{"formula": "CaSnO3", "sg": "R3m", "xc": "DFT (LDA)", "volume [Å³ per atom]": 13, "observed": "CaSnO3 (Pm-3m): volume = 10.97 Å³/atom (diffraction)"}
{"formula": "Ge3Sn2C3", "sg": "P3m1", "case": "at 4 GPa", "xc": "rev-vdW-DF2", "volume [Å³ per atom]": 15}
{"formula": "orthorhombic BiAs₃Se₂Te₄", "sg": "Imm2, No. 44", "xc": "DFT-PBEsol", "volume [Å³ per atom]": 26}
{"formula": "SnGeO2", "sg": "Cmc21", "case": "at 1 GPa", "xc": "rev-vdW-DF2", "volume [Å³ per atom]": 16}
{"formula": "monoclinic Co₂Ni₂GeSi₃", "sg": "Pm, No. 6", "xc": "AM05", "volume [Å³ per atom]": 12}
{"formula": "tetragonal Pt₂CuAl", "sg": "P4/mmm, No. 123", "xc": "PET-MAD-S 1.6 (machine-learned potential)", "volume [Å³ per atom]": 14}
{"formula": "ZrTiO4", "sg": "Pmn21", "case": "+1% biaxial strain in the (001) plane", "xc": "rigid-ion Morse (force field)", "volume [Å³ per atom]": 19}
{"formula": "Sr2BN2Br", "sg": "R-3m", "xc": "PET-OMAD-S (machine-learned potential)", "volume [Å³ per atom]": 21}
{"formula": "rhombohedral ZnCl₂", "sg": "R3̄m, No. 166", "case": "at 1 GPa", "xc": "PBE+D3(BJ)", "volume [Å³ per atom]": 20, "observed": "ZnCl2 (P21/c) at ambient pressure: volume = 25.10 Å³/atom (diffraction)"}
{"formula": "hexagonal TiCoSi", "sg": "P6̄2m, No. 189", "case": "-1.2% biaxial strain in the (11-20) plane", "xc": "PET-OMat-S (machine-learned potential)", "volume [Å³ per atom]": 13}
{"formula": "tetragonal MnZn₃", "sg": "P4/mmm, No. 123", "case": "+0.8% biaxial strain in the (001) plane", "xc": "DFT-PBEsol", "volume [Å³ per atom]": 13, "observed": "unstrained MnZn3 (Pm-3m): volume = 14.38 Å³/atom (diffraction)"}
{"formula": "beta-Ge₃N₄", "xc": "MACE-MPA-0 (machine-learned potential)", "volume [Å³ per atom]": 13}
{"formula": "In4P2AsSb", "sg": "P-4m2", "case": "at 6 GPa", "xc": "DFT-PBEsol", "volume [Å³ per atom]": 26}
{"formula": "hexagonal close-packed Al", "xc": "DFT (r2SCAN)", "volume [Å³ per atom]": 16, "observed": "Al (Fm-3m): volume = 16.60 Å³/atom (diffraction)"}
{"formula": "β-ZnP₂O₆", "xc": "CHGNet 0.3.0 (machine-learned potential)", "volume [Å³ per atom]": 14, "observed": "volume = 13.17 Å³/atom (293 K, diffraction)"}
{"formula": "hexagonal PtSTe", "sg": "P6̄m2, No. 187", "xc": "optB88-vdW", "volume [Å³ per atom]": 23}